Simulation summary

Q: What does GGA-PBEsol give for ordered Zr0.5Ti0.5O2 (I41md) (at p = 9 GPa) (remark: without LO-TO splitting)?
A: The top zone-centre optical mode is 834 cm⁻¹.
In the lab, Zr0.5Ti0.5O2 (zirconium titanate, Zr/Ti disordered, Pbcn) at ambient pressure shows a highest zone-centre phonon of 790 cm⁻¹ (powder, Raman spectroscopy).